Calculated properties

Calculations on the Sc-Rh-Ag-Au compound ScRhAgAu (Pmmm) with HSEsol yield a mean density of states in a window of roughly ±0.2 eV centred on EF of 0.112 states/eV per atom.
With RS-DDH+SOC, we obtain for Ba4TeSe3 (R-3m) a calculated lowest direct band-gap energy E_dir of 3.034 eV.
With r2SCAN, we obtain for BaMg2P2 (barium magnesium phosphide) (I4/mmm) (remark: doubtful: two programs disagree under PBEsol) a lattice thermal conductivity parallel to c (300 K) of 2.019 W/m-K.
With PET-OMat-S (machine-learned potential), we obtain for tetragonal AgInSe2 a V/N of 29.0 Å^3/atom. Measurements on AgInSe2 (I-42d) find a volume of 27.27 Å³/atom (diffraction).
With PET-OMat-S (machine-learned potential), we obtain for BiCs2Mg2Sb (P4mm) a lowest ω_opt(Γ) (< 0 if imaginary) of 48.99 cm^-1, a Tr(κL)/3 at 300 K of 1.445 W/m-K, a lattice thermal conductivity perpendicular to the c axis at 300 K of 1.915 W/m-K, a lattice thermal conductivity parallel to c (300 K) of 0.506 W/m-K and an isotopically pure lattice thermal conductivity κ_pure at 300 K, averaged over x, y and z of 1.457 W/m-K.
Calculations on SeTe2Ti3 (R32) with r2SCAN yield a V/N of 19.9 Å^3/atom.
Calculations on TiAs (titanium arsenide) (P-6m2) (-2% biaxial strain in the (0001) plane) with AM05 yield a magnetization M of 0.31 μ_B/atom.
With PBEsol, we obtain for Sc3Co (P63/mmc) an E_f of -0.01 eV/atom.
Calculations on Lu2ScZrP4 (lutetium scandium zirconium phosphide) (P2/m) with PBEsol (remark: without LO-TO splitting) yield a highest-frequency Γ mode without LO–TO splitting of 352 cm^-1.
With LDA, we obtain for PtNi3Ge2Si2 (Amm2) a mean density of states in a window of roughly ±0.2 eV centred on EF of 0.302 states/eV per atom.
With PET-OMAD-S (machine-learned potential), we obtain for Cd6S4TeSe (Cm) a bulk modulus B of 54 GPa.
With optB88-vdW, we obtain for W2AlGaS8 (tungsten aluminum gallium sulfide) (Cm) a mean density of states in a window of roughly ±0.4 eV centred on EF of 0.186 states/eV per atom.
With HSE06, we obtain for InGaAl2N4 (C2/m) (at 8 GPa) (remark: without LO-TO splitting) a highest-frequency Γ mode without LO–TO splitting of 746 cm^-1.
Calculations on Au2Cs2HgTe4Zn (C222) with WC (remark: doubtful: it includes the strain energy of another functional's geometry) yield an energy of mixing ΔE_mix (reference states: CsAuHgTe2 and CsAuZnTe2, both in space group Cmme) of 1.829 meV atom⁻¹.
With LDA, we obtain for the Hf-Pt-Zn-Cu compound HfPtZnCu (I-4m2) a mean density of states in a window of roughly ±0.2 eV centred on EF of 0.467 states/eV per atom and a mean Fermi velocity ⟨vF⟩ of 4.528 10⁵ m/s.
Calculations on Nb2GaB (niobium gallium boride) (Cm) with optB88-vdW yield a mean density of states in a window of roughly ±0.4 eV centred on EF of 0.396 states/eV per atom.